First-principles data

Q: What does HSE12s+SOC give for In5PAs3Sb (Imm2, orthorhombic)?
A: The volume is 29.0 Å³ per atom.

Q: What does rVV10 give for C4H6N4O4 (R-3) (at 4 GPa)?
A: The volume is 8.0 Å³ per atom.
In the lab, C4H6N4O4 (R-3) at ambient pressure shows a volume of 9.41 Å³/atom (293 K, diffraction).

Task: estimate the OFR2 result for WAu2 (P6/mmm, hexagonal).
Answer: volume 16.4 Å³ per atom

Task: estimate the DFT-r2SCAN result for YMn3Ga9 (C2/m, monoclinic) (remark: doubtful).
Answer: volume 16.1 Å³ per atom